Computed values

DFT-r2SCAN run on Ga3Cr4Y2C3 [C2/c] finished: volume = 14 Å3/atom
DFT-r2SCAN run on Fe2Hf3 [P4/mmm] finished: volume = 17 Å3/atom
r²SCAN+U run on MgNi4O9 [P2/c] finished: volume = 13 Å3/atom
r²SCAN+rVV10 run on BiMg6Sb [Amm2] finished: volume = 25 Å3/atom
r²SCAN+rVV10 run on Na3AgCl6 [P21/c] finished: volume = 23 Å3/atom
r²SCAN+rVV10 run on C5H8Cl8N6O4P6 [P-1] finished: volume = 15 Å3/atom; vs lab value: volume 15.34 Å³/atom (120 K, diffraction)
r²SCAN+rVV10 run on C17H14O4 [P-1] finished: volume = 9 Å3/atom
DFT-r2SCAN run on Tc3GdBa4O12 [C2/m] finished: volume = 15 Å3/atom
DFT-r2SCAN run on Al3Au4MgY2 [P-4m2] finished: volume = 20 Å3/atom
DFT-r2SCAN run on Al2CuTi [P4/mmm] finished: volume = 14 Å3/atom
DFT-r2SCAN run on Ag3IrSc4 [R-3m] finished: volume = 19 Å3/atom
r²SCAN+rVV10 run on GaRhBa2 [R3m] finished: volume = 37 Å3/atom
DFT-r2SCAN run on Rb2PtO2 [I4/mmm] finished: volume = 24 Å3/atom
r²SCAN+U+rVV10 run on PbMn2I6 [C2/m] finished: volume = 37 Å3/atom
DFT-r2SCAN run on Sn2CuZr6 [P-62m] finished: volume = 22 Å3/atom
DFT-r2SCAN run on V2Fe3Pt3 [Pmmm] finished: volume = 14 Å3/atom
DFT-r2SCAN run on Mn2FeAl [Imm2] finished: volume = 13 Å3/atom
r²SCAN+rVV10 run on HgIn2ThBr6 [P1] finished: volume = 33 Å3/atom
DFT-r2SCAN run on Pd5Y3 [P-62m] finished: volume = 20 Å3/atom
r²SCAN+U run on Mn6O11F [Amm2] finished: volume = 10 Å3/atom
DFT-r2SCAN run on Pd2LaCa [Fm-3m] finished: volume = 23 Å3/atom
DFT-r2SCAN run on Cu5P [Cmmm] finished: volume = 12 Å3/atom
r²SCAN+rVV10 run on celecoxib form III (C17H14F3N3O2S) finished: volume = 10 Å3/atom
DFT-r2SCAN run on OsCuAc2O8 [P-1] finished: volume = 14 Å3/atom
r²SCAN+rVV10 run on AcPr2K3S6 [C2/m] finished: volume = 29 Å3/atom
DFT-r2SCAN run on La2Pd3Ga2 [Cmcm] finished: volume = 21 Å3/atom
r²SCAN+rVV10 run on Ca2AsCl [C2/c] finished: volume = 26 Å3/atom
DFT-r2SCAN run on In2YCa [Fm-3m] finished: volume = 27 Å3/atom
DFT-r2SCAN run on Ti2HfC [Cmmm] finished: volume = 16 Å3/atom
DFT-r2SCAN run on Zn2CuPd3 [Cmmm] finished: volume = 14 Å3/atom
DFT-r2SCAN run on Al3Ni12Mo [P4/mmm] finished: volume = 11 Å3/atom
DFT-r2SCAN run on Au4AgPt2 [P1] finished: volume = 17 Å3/atom